DFT results

| Crystal | Symmetry | Functional | Remark | Theoretical bandgap [eV] | expt. |
|---|---|---|---|---|---|
| Bi2GeO5 | Cmc2_1 | HSE06 | - | 3.9 | Bi2GeO5 (orthorhombic, Cmc21): optical gap 3.35 eV (powder, nanostructure, from absorption edge near 370 nm, nanosheet microflowers, UV-vis diffuse reflectance) |
| Ba2BiInSe5 | Cmc2_1 | HSE06 | - | 1.8 | band gap 1.4 eV |
| Ba2YGaTe5 | Cmc21 | HSE06 | - | 1.1 | band gap 1.08 eV (powder, diffuse reflectance) |
| LiAlTe2 | I-42d | HSE06 | - | 3.1 | - |
| Y3InO6 | Ia-3 | HSE06 | - | 4.0 | Y1.5In0.5O3 (alloy, Ia-3): band gap 4.7 eV (film, UV-vis transmission) |
| Cu2ZnGeTe4 | I-4 | r2SCAN+rVV10 | - | 0.0 | - |
| YMoB4 | Pbam | evGW0 | - | 0.4 | band gap 0.28 eV (resistivity vs temperature) |
| YCuOSe | P4/nmm | DD-r2SCANH with spin-orbit coupling | - | 2.6 | optical gap 2.58 eV (polycrystal, bulk) |
| Mg2Sn2AsP3 | C2 | an optimally tuned hybrid with spin-orbit coupling | - | 2.0 | - |
| Sb2OS2 | P4/nmm | HSE06+D3 | - | 0.4 | - |
| Cu2SiS3 | Cmc2_1 | B3LYP | - | 2.7 | Cu2SiS3 (Cc): band gap 2.56 eV (powder) |
| Na3AlF6 | P2_1/c | HSE06 | - | 9.4 | - |
| ScNiGa3 | Pnma | r2SCAN | - | 0.0 | - |
| KGaTe2 | I-42d | r2SCAN+rVV10 | - | 1.8 | - |
| MgB7 | Imma | HSE06 | - | 2.2 | band gap 1.9 eV (single crystal, UV-vis spectroscopy) |
| ScTe2 | C2/m | HSE06 | without spin-orbit coupling | 0.1 | - |
| ZnGa2O4 spinel | - | HSE06 | - | 4.4 | - |
| BiRhO3 | Pnma | r2SCAN | - | 0.6 | band gap 1.3 eV (powder, diffuse reflectance) |
| Ca2SnO4 | Pbam | PBE0 | - | 5.3 | band gap 5.05 eV |
| TlBiS2 | R-3m | HSE06 | - | 0.9 | band gap 0.4 eV |
| CdTe | - | HSE06+D3 | - | 1.7 | band gap 1.45 eV (298 K) |
| B3 CaS | - | HSE06 | - | 4.6 | CaS (phase not stated): band gap 4.43 eV (2 K, indirect, X-Γ) |
| Li2ZnF4 | C2/m | r2SCAN | - | 5.8 | - |
| LiGaS2 | Pna2_1 | DD-RSH-CAM with spin-orbit coupling | - | 5.1 | band gap 4.15 eV (orthorhombic Pna21, single crystal, optical absorption) |